Pd5Ag3Au4 (Pmm2, orthorhombic) by DFT (r2SCAN) → D_calc 13.95 g/cc, energy relative to the most stable decomposition products -3 meV atom⁻¹, cohesive energy (E_coh) 3.67 eV per atom, density of states at the Fermi energy 0.25 per eV per atom
MgCu2 (P63/mmc) by DFT (r2SCAN) → mean atomic volume 14 Å^3/atom; vs measured: MgCu2 (Fd-3m): volume = 14.42 Å³/atom (diffraction)
CuTi3S6 (R-3, rhombohedral), element: Cu by r2SCAN, harmonic → lowest Γ-point optical phonon frequency (r2SCAN, negative if imaginary) 78 cm^-1, highest q = 0 phonon frequency from the analytic part of the r2SCAN dynamical matrix 393 cm^-1, lowest phonon frequency at cell-doubling wave vectors from r2SCAN (negative values denote imaginary modes) 51 cm^-1, largest imaginary phonon frequency (r2SCAN, given as negative, 0 if none) 0 cm^-1, highest phonon frequency calculated with r2SCAN 421 cm^-1, r2SCAN phonon frequency averaged over all modes 225 cm^-1
Li2BaSiTe4 (I-42m, tetragonal) by r2SCAN+rVV10 → B_0 30 GPa